Simulation summary

We ran PBEsol on InAl₃Sb₂As₂ (space group Cm, No. 8) and found that its volume is 27 Å³ per atom.
We ran BEEF-vdW on Ag₂ZnGeTe₄ (space group I4̄, No. 82) and found that its E_f is -0.2 eV/atom.
We ran PET-OMat-S (machine-learned potential) on Ga7N3Sb2As2 (space group P1) and found that its E_f is -0.1 eV/atom.
We ran PBEsol on Be2Sn2PAs3 (space group C2) (-1.5% biaxial strain in the (001) plane) and found that its min. optical phonon freq. at Γ (imag. as negative) is 77.50 1/cm.
When Ba₃SrN₄Cl₂ (space group P1, No. 1) is calculated with r²SCAN, the mean interatomic distance between barium and its 5 nearest neighbouring atoms is 2.798 Å.
We ran r²SCAN on InGa₂Al₂P₅ (space group I4̄m2, No. 119) and found that its min. optical phonon freq. at Γ (imag. as negative) is 69.52 1/cm, its lattice thermal conductivity at 300 K, averaged over x, y and z is 32.50 W m⁻¹ K⁻¹, its κ_L (⊥ c, 300 K) is 39.33 W m⁻¹ K⁻¹ and its directionally averaged lattice thermal conductivity at 300 K without isotope scattering is 33.28 W m⁻¹ K⁻¹.
Experiment gives ZnO (P63mc) a volume of 11.90 Å³/atom (293 K, diffraction). We ran r²SCAN+D3(BJ)-ATM on ZnO (zinc oxide) (space group P3m1, No. 156) and found that its volume is 12 Å³ per atom.
We ran LDA on Sc₃NiAu₂ (space group P4/mmm, No. 123) and found that its E_f is -0.7 eV/atom.
We ran MACE-MPA-0 (machine-learned potential) on K₂PbSe₂O₈ (space group R3̄m, No. 166) and found that its volume is 16 Å³ per atom.
We ran PET-OMat-S (machine-learned potential) on BaSrZn₂Sn₂ (space group P3̄m1, No. 164) (remark: without LO-TO splitting) and found that its highest optical phonon frequency at Γ is 169 1/cm.
When BaHfSiO₅ (space group C2/c, No. 15) is calculated with r²SCAN+D3(BJ)-ATM, the electron effective mass m* is 0.83 m_0.
We ran PBEsol on Cu2In2SnSb (space group P-4m2) and found that its mass density is 7.727 g/cm3, its mean NN distance is 2.750 Å, its unit-cell parameter a is 4.505 Å, its cell parameter along the c axis is 6.322 Å and its average distance from the Cu site to its 8 nearest neighbors is 2.752 Å.
We ran PET-MAD-S 1.6 (machine-learned potential) on A15 Mo3Sn (space group Pm-3n) (+1.6% biaxial strain in the (110) plane) and found that its elastic strain energy is 9.149 meV per atom and its mean in-plane stress σ_∥ (positive = tensile) is 5.455 GPa.
We ran r²SCAN+rVV10 on Mo₂S₂SeTe (space group P3m1, No. 156) and found that its min. optical phonon freq. at Γ (imag. as negative) is 27.00 1/cm.
When Fe₂AlSi (space group P4/mmm, No. 123) (biaxially strained by -1.2% in the (100) plane) is calculated with HSE06, the electronic density of states near the Fermi level (within about 0.2 eV) is 0.258 states/eV per atom, the average electron speed at the Fermi level is 6.334 10⁵ m/s, the elastic strain energy is 5.089 meV per atom and the mean in-plane stress σ_∥ (positive = tensile) is -6.499 GPa.
We ran PBEsol on YRuIrGa₂ (space group I4̄m2, No. 119) and found that its volume is 17 Å³ per atom.
We ran HSE06+D3(BJ) on TaWV₂S₈ (space group Pmm2, No. 25) and found that its electronic density of states near the Fermi level (within about 0.4 eV) is 0.102 states/eV per atom, its spin polarisation in the vicinity of the Fermi level is -6.96 % and its maximum local spin moment is 1.364 Bohr magnetons.
Experiment gives Cu2GeSe3 (Cc) a formation enthalpy of -170 kJ/mol (at 298 K, by electromotive force measurements). We ran HSE06 on Cu₂GeSe₃ (copper germanium selenide) (space group Cmc2₁, No. 36) (remark: doubtful: it includes the strain energy of another functional's geometry) and found that its E_f is -0.3 eV/atom.
When SrPbSn₂O₆ (space group R3, No. 146) (uniaxial strain ε = +1.6% along [0001]) is calculated with SevenNet-0 (machine-learned potential), the elastic strain energy is 0.763 meV per atom and the uniaxial stress (+ tensile, − compressive) is 0.954 GPa.
When FeSi-type RuGe (uniaxial strain ε = +2% along [111]) is calculated with HSE12s, the volume is 14 Å³ per atom.
We ran HISS on WRhCu₄ (space group F4̄3m, No. 216) and found that its computed bandgap energy is 0.0 eV.
When PbSe (Fm-3m) is measured, the volume is 28.67 Å³/atom (298 K, diffraction). We ran HSE06 on zinc-blende lead selenide and found that its volume is 40 Å³ per atom.
We ran r²SCAN on CsMgH2F (space group P4/mmm) and found that its directional harmonic mean hole mass ⟨1/m_h*⟩⁻¹ is 0.659 m_0.
We ran PBEsol on MoPt₃ (space group P6₃/mmc, No. 194) (remark: without LO-TO splitting) and found that its highest optical phonon frequency at Γ is 211 1/cm.